Simulation summary

compound  space group  system  theory  remark  result  experimental value
Mn3Fe3Ga2  Pmmm  -  r2SCAN meta-GGA  -  largest atomic moment 3.41 μB; magnetisation 0.00 T; size of the spin polarisation at Fermi level 0.00 %; lead of parallel spins over the best other order -14 meV per magnetic atom  -
Y2Zr6N9  P-31m  -  r2SCAN meta-GGA  -  bulk modulus 207 GPa  -
Ti3Zr6Au2N8  P63/mmc  -  r2SCAN meta-GGA  -  density 8.36 g/cm³; energy above competing phases 138 meV/atom; cohesive energy 6.52 eV/atom; states at Fermi level 0.23 per eV per atom  -
Al6Cu7Co  R-3m  neutral Va(Cu) center  r2SCAN meta-GGA  -  change of the net moment by a vacancy 0.00 μB  -
BeZnGe2N4  Pmn21  -  HSE06 hybrid DFT  -  theoretical band gap 3.85 eV  -
GaZnNi2  Fm-3m  -  r2SCAN meta-GGA  -  formation energy -0.33 eV/atom  -
Al4CO4  P21  -  r2SCAN meta-GGA  -  volume 11.8 Å³/atom  Al4CO4 (Cmc21): volume 12.46 Å³/atom (diffraction)
Sc3Sb2Se  Immm  -  r2SCAN+rVV10  -  elongation of the equilibrium shape 1.01; flatness of the equilibrium shape 1.01; mean surface energy of the equilibrium shape 0.69 J/m²; formation energy of a 5 nm particle -1.216 eV per atom; sphericity of the equilibrium shape 0.81  -
AlGa2S4  P-3m1  -  r2SCAN+rVV10  -  volume 20.4 Å³/atom  -
Be3EuO4  P-62c  -  r2SCAN meta-GGA  -  density 5.00 g/cm³; energy above competing phases 25 meV/atom; cohesive energy 6.08 eV/atom  -
(1 1 2)-oriented BeCuCsTe2 surface  Pbcm  -  HSE06, as a correction to r2SCAN+rVV10  about 0.4 eV more on a face of like energy  ionisation energy by HSE06 4.45 eV; electron affinity by HSE06 at the most stable face 2.07 eV  -
(0 1 0)-oriented Mg14CuCaO16 surface  Pmmm  -  r2SCAN+U+rVV10  -  surface energy 1.13 J/m2  -
Ga8Zn6PbSe20  I-4  -  r2SCAN+rVV10  -  bulk modulus 46 GPa  -
CaFe2Sb2P5O24S  P1  -  r2SCAN+U  the magnetic order is undecided  largest atomic moment 4.00 μB; magnetisation 0.23 T; lead of parallel spins over the best other order 0.0 meV per magnetic atom  -
Zn3K2H8  Pc  -  r2SCAN meta-GGA  -  electronic permittivity by r2SCAN 3.20  -
Al16In15MoSb32  P-42m  -  r2SCAN meta-GGA  the magnetic order is undecided  largest atomic moment 2.15 μB; magnetisation 0.02 T; lead of parallel spins over the best other order 0.0 meV per magnetic atom  -
SrNd2Co2ThO8  P4/mmm  -  HSE06 hybrid DFT  -  volume 13.9 Å³/atom  -
Al4Cu3O8  P-1  -  r2SCAN+U  -  net magnetic moment 0.00 μB/atom  -
MoZnO4  P2/c  -  HSE06 hybrid DFT  -  theoretical band gap 3.56 eV  band gap 3.22 eV (wolframite)
CuTe  P3m1  -  r2SCAN+D4  -  formation energy -0.01 eV/atom  CuTe (Pmmn): formation enthalpy -23.5 kJ/mol, or -0.122 eV per atom (give or take 0.016, at 298 K, from the electromotive force of cells)
LaBa2SbO6  C2/m  -  r2SCAN meta-GGA  -  formation energy -2.86 eV/atom  -
BaSrCuMgO2SeF  P4/nmm  -  HSE06+D3  -  theoretical least direct gap 3.01 eV; density 5.83 g/cm³  -
Nb5N6  C2/m  -  r2SCAN meta-GGA  -  shear modulus 133 GPa; Young's modulus 346 GPa  -
Sn7PbZn16Si8P32  I-4  -  r2SCANh  -  density 4.13 g/cm³  -